r²SCAN gives Y6Ge3S14 [P3] a mean atomic volume of 21.4 Å³ per atom.

r²SCAN gives D011 nickel trialuminide a mean atomic volume of 14.3 Å³ per atom.

r²SCAN predicts that a statistically disordered mixed crystal of Pd0.233Zn0.767Cu [Pm-3m] (remark: The cell didn't keep the structure that is given, since its atoms lie 0.36 Å (rms) from their sites and it was strained by 11%, so its values are those of a distorted form) has a mean atomic volume of 12.6 Å³ per atom.

r²SCAN+U gives a statistically disordered mixed crystal of Ni0.5Mn0.5WO4 [P2/c] a mean atomic volume of 11.1 Å³ per atom.

r²SCAN+rVV10 gives a statistically disordered mixed crystal of Pb0.114Ge0.886Te [Fm-3m] (remark: The cell didn't keep the structure that is given, since the atoms of one kind of site moved 0.17 Å together, so its values are those of a distorted form) a mean atomic volume of 28.2 Å³ per atom.

r²SCAN gives Ta3LiO8 [P21/c] a mean atomic volume of 11.4 Å³ per atom. In the lab, Ta3LiO8 (C2/c) shows a volume of 11.41 Å³/atom (diffraction).

r²SCAN+rVV10 gives WCu2Te4 [P-42m] a mean atomic volume of 28.3 Å³ per atom.

r²SCAN+rVV10 gives InGeS3 [P-31m] a mean atomic volume of 22.5 Å³ per atom.

r²SCAN+rVV10 predicts that GeAsP [C2] has a mean atomic volume of 25.4 Å³ per atom.

r²SCAN predicts that MoHf3C4 [R-3m] has a mean atomic volume of 11.9 Å³ per atom.

r²SCAN+rVV10 predicts that RhBi2Se4Br [C2/m] has a mean atomic volume of 25.7 Å³ per atom.

r²SCAN+rVV10 gives a statistically disordered mixed crystal of Pt0.25Pd0.75Te2 [P-3m1] a mean atomic volume of 24.7 Å³ per atom.

r²SCAN predicts that a statistically disordered mixed crystal of Au3In0.75Sc0.25 [Pmmn] has a mean atomic volume of 18.3 Å³ per atom.

r²SCAN gives W17O47 [P2/m] a mean atomic volume of 13.4 Å³ per atom. In the lab, W17O47 (P2/m) shows a volume of 13.41 Å³/atom (diffraction).

r²SCAN predicts that a statistically disordered mixed crystal of (Cu0.75In0.25)2O [Pn-3m] (remark: The cell didn't keep the structure that is given, since its atoms moved up to 1.4 Å from their sites, so its values are those of a distorted form) has a mean atomic volume of 14.6 Å³ per atom.

r²SCAN predicts that xanthoconite silver orthothioarsenite has a mean atomic volume of 21.8 Å³ per atom. When Ag3AsS3 (C2/c) is measured, the volume is 21.53 Å³/atom (diffraction).